Calculated properties

* KBeAs (P-6m2): HSEsol volume 22 Å³/atom
* NiAs-type PtSn (#194), (0001)-plane biaxial strain: +0.75%: SG4 volume 20 Å³/atom; vs measured: unstrained PtSn (P63/mmc): volume = 19.81 Å³/atom (diffraction)
* trigonal Mg3 S7 Se1 Zn5 (#156): r2SCAN+SOC volume 21 Å³/atom
* γ-H4NBr (#129), +0.75% axial strain in the [100] direction: PET-OMAD-S+D3(BJ) (machine-learned potential) volume 10 Å³/atom; vs measured: unstrained H4NBr (P4/nmm): volume = 11.70 Å³/atom (diffraction)